Computed values

With r2SCAN, we obtain for rutile WO2 in P42/mnm (+0.5% biaxial strain in the (100) plane) an atomic volume of 11.1 Å^3/atom. In experiments on unstrained WO2 (P21/c), the volume is 11.09 Å³/atom (diffraction).